Computed values

## γ-MoC (P-6m2)
r2SCAN meta-GGA results
mean atomic volume: 10.3 Å^3/atom

## calcium dihydride (P4_2/mnm)
DFT (PBE) results
mean atomic volume: 15.3 Å^3/atom
expt.: CaH2 (Pnma): volume 12.23 Å³/atom (293 K, diffraction)

## 3C-metallic silver
DFT (PBE) results
mean atomic volume: 18.0 Å^3/atom
expt.: volume 17.05 Å³/atom (293 K, diffraction)

## ScGaAl2P4 (P1)
DFT-LDA results
mean atomic volume: 21.1 Å^3/atom

## Zn5S2Te3 (R3m)
PET-OMat-S+D3(BJ) (machine-learned potential) results
mean atomic volume: 24.6 Å^3/atom

## ordered WS1.5Se0.5 (Pmn2_1)
PET-OMAD-S+D3(BJ) (machine-learned potential) results
mean atomic volume: 17.1 Å^3/atom

## BaPt5 (P6/mmm)
DFT (PBE) results
mean atomic volume: 19.7 Å^3/atom

## tetragonal scheelite bismuth vanadium tetraoxide
MACE-MPA-0+D3(BJ) (machine-learned potential) results
mean atomic volume: 12.9 Å^3/atom
expt.: BiVO4 (Pbcn): volume 13.44 Å³/atom (diffraction)

## La2ScInO6 (P21/c)
DFT (PBEsol) results
mean atomic volume: 13.5 Å^3/atom

## Ge2SbV (R3m)
PET-OMat-S (machine-learned potential) results
mean atomic volume: 20.1 Å^3/atom

## Ca2K5P3 (I4/mmm)
DFT (PBE) results
mean atomic volume: 31.9 Å^3/atom

## CdO3Zn2 (P3m1)
SevenNet-0 (machine-learned potential) results
mean atomic volume: 13.8 Å^3/atom

## lithium zinc nitride (F-43m)
DFT (PBE) results
mean atomic volume: 10.0 Å^3/atom
expt.: volume 9.67 Å³/atom (diffraction)

## Zr2NbCN2 (Imm2)
SevenNet-l3i5 (machine-learned potential) results
mean atomic volume: 12.1 Å^3/atom

## Ga2TeSe (P-3m1)
revPBE+D3(BJ) results
mean atomic volume: 26.5 Å^3/atom

## ordered Sn0.25Si0.75 (P2_1/m)
DFT-LDA results
mean atomic volume: 22.3 Å^3/atom